Task: estimate the DFT (PBE) result for the (0001) surface plane of In3Lu5 (#193) (another cut).
Answer: surface energy σ 1.02 J m⁻²

Q: What does HSE06+D3 give for BeTl2Se2 (#72)?
A: The calculated band gap Eg is 1.31 eV.

Task: estimate the r2SCAN result for BP (dopant: Be, doping density: 10^19.7/cm³, growth: 725 °C at anion share 0.6) (remark: in holes, at the solubility limit).
Answer: base-10 logarithm of the doping limit per cm³ 17.60

Task: estimate the r2SCAN+rVV10 result for Cu3CsS2 (#164).
Answer: V/N 26.2 Å^3/atom

Task: estimate the r2SCAN+rVV10, against HSE06's band edges result for the point defect H_i in rubidium germanium triiodide (#19).
Answer: deepest defect transition level, from the nearer of the VBM and CBM 1.06 eV, donor ionization energy 1.75 eV and acceptor level of interstitial hydrogen above the valence-band maximum 1.06 eV

Q: What does r2SCAN+rVV10 give for the (0001) surface plane of lithium bismuthate (#148)?
A: The ionisation energy I at the semilocal level is 7.40 eV and the electron affinity Eea calculated with a semilocal XC functional is 5.68 eV.

Q: What does r2SCAN give for GaSb doped to 10^20.25 cm⁻³ with zinc, grown at 700 °C in 10^−1 bar of hydrogen with the anion chemical potential a fraction 0.58 of the way from the anion-poor to the anion-rich limit, and subsequently annealed at 450 °C?
A: The log10 of the p-type carrier density in 1/cm³ is 20.25, the base-10 logarithm of the equilibrium solubility in cm⁻³ is 20.76 and the chemical potential excess over saturation is -0.400 eV.

Task: estimate the r2SCAN meta-GGA result for IrReSi3 (#116).
Answer: ΔEf -0.45 eV atom⁻¹

Q: What does RPBE give for the (112) surface of LaCuSi (I41md) (remark: on the Si side of (112), nearest to Si)?
A: The dissociative chemisorption energy of N2 with fragments on neighbouring sites at the RPBE level is -1.16 eV.

Q: What does r2SCAN meta-GGA give for Tc3K2Se6 (#15)?
A: The ΔEf is -0.89 eV atom⁻¹.

Q: What does r2SCAN+rVV10 give for PtGeS (Pca21) (no spin)?
A: The ΔEf is -0.69 eV atom⁻¹.

Q: What does RPBE give for the (101) surface plane of SnLaLi (#62)?
A: The adsorption energy of intact N2 (RPBE) is -1.01 eV.

Task: estimate the r2SCAN meta-GGA result for LiBeSi3N5 (P21).
Answer: high-frequency dielectric constant ε∞ (r2SCAN) 4.19

Q: What does DFT (PBE) give for the (001) surface plane of Sc3BaSb2 (#129)?
A: The WF is 2.19 eV.

Task: estimate the r2SCAN+rVV10, against HSE06's band edges result for the point defect H_i in InK4Cl5 (#87).
Answer: deepest defect transition level, from the nearer of the VBM and CBM 1.75 eV, donor ionization energy 2.24 eV and acceptor level of interstitial hydrogen above the valence-band maximum 1.75 eV

Q: What does the study of a defect (r2SCAN+rVV10, against HSE06's band edges) give for the point defect H_i in beta-vanadia?
A: The E_f(H_i⁺) at the VBM referenced to H2(g) is -2.43 eV.

Q: What does r2SCAN+rVV10 give for AlNaTe2 (#122)?
A: The net magnetization is 0.00 μ_B/atom.

Task: estimate the r2SCAN meta-GGA result for the (110) surface plane of TaRhBa2O6 (#225).
Answer: surface energy σ 1.57 J m⁻²

Q: What does r2SCAN meta-GGA give for IrFeCaSi2 (#119)?
A: The max. atomic moment is 2.15 Bohr magnetons, the μ0M is 0.00 T, the absolute value of the spin polarization at EF is 0.0 % and the FM stabilisation energy against the most favourable competing order is -74 meV per magnetic atom.

Task: estimate the DFT (PBEsol) result for PdLiH (#123).
Answer: net magnetization 0.00 μ_B/atom

Task: estimate the PBEsol result for AlN: AlN with 2 B and 1 Si added, and 2 Al removed, in charge state +2, structure 438c02.
Answer: energy referenced to the starting point -2.49 eV

Task: estimate the r2SCAN+rVV10 result for Yb2SbH (P4/nmm).
Answer: V/N 21.1 Å^3/atom

Q: What does rev-vdW-DF2 give for mercury(II) iodide (#12) (no spin)?
A: The V/N is 39.7 Å^3/atom.
In experiments on HgI2 (P42/nmc), the volume is 39.67 Å³/atom (200 K, diffraction).

Q: What does r2SCAN meta-GGA give for the (011) surface plane of PdAcP (#71)?
A: The WF is 3.34 eV.